DFT results

At the LAK level, C49-TiSi₂ (remark: doubtful: it includes the strain energy of another functional's geometry) shows a formation energy per atom of -0.42 eV atom⁻¹. When TiSi2 (Fddd) is measured, the formation enthalpy is -170.9 kJ/mol (powder, high-temperature calorimetry).
At the r²SCAN level, TaTiAl₆ (Cmmm) (remark: doubtful: it includes the strain energy of another functional's geometry) shows a formation energy per atom of -0.41 eV atom⁻¹.
According to GGA-PBE, Ti2WAl5 (P4/mmm) (remark: doubtful: it includes the strain energy of another functional's geometry) has a formation energy per atom of -0.27 eV atom⁻¹.
According to GGA-PBE, tetragonal CaWO₄ has a formation energy per atom of -2.64 eV atom⁻¹. In experiments on CaWO4 (I41/a), the formation enthalpy is -1645.2 kJ/mol, or -2.8418 eV/atom (single crystal, 298 K).
According to PET-OMAD-S (machine-learned potential), AgCuAl₂ (P-6m2) has a formation energy per atom of -0.10 eV atom⁻¹.
According to GGA-PBEsol, TaRuGe (P4/nmm) has a formation energy per atom of -0.33 eV atom⁻¹.
At the MACE-MPA-0 (machine-learned potential) level, TiWN (P3m1) shows a formation energy per atom of -0.81 eV atom⁻¹.
At the GGA-PBE level, Al₂NbRu₃ (P4/mmm) (remark: doubtful: it includes the strain energy of another functional's geometry) shows a formation energy per atom of -0.60 eV atom⁻¹.
At the GGA-PBEsol level, TiCuAl₂ (P4/mmm) shows a formation energy per atom of -0.34 eV atom⁻¹.
According to GGA-PBEsol, CsO3Cl (R3m) has a formation energy per atom of -0.87 eV atom⁻¹. When it is measured, the formation enthalpy is -412 kJ/mol (at 298 K).
According to optB86b-vdW, W2RhAl5 (P4/mmm) has a formation energy per atom of -0.11 eV atom⁻¹.
At the GGA-PBEsol level, LaZn (Pm-3m) shows a formation energy per atom of -0.28 eV atom⁻¹. When LaZn (Pm-3m) is measured, the formation enthalpy is -59.99 kJ/mol, or -0.3109 eV/atom (powder, 298 K, solution calorimetry in liquid tin).
At the GGA-PBEsol level, Mg4Te3Se (Cm) shows a formation energy per atom of -0.91 eV atom⁻¹.
At the DFT-LDA level, ordered Zr₀.₅Hf₀.₅N (R-3m) shows a formation energy per atom of -2.20 eV atom⁻¹.
At the GGA-PBEsol level, Mo3Ag (Pm-3m) shows a formation energy per atom of 0.38 eV atom⁻¹.
At the PET-OMat-S (machine-learned potential) level, HfVMoC₂ (R3m) shows a formation energy per atom of -0.48 eV atom⁻¹.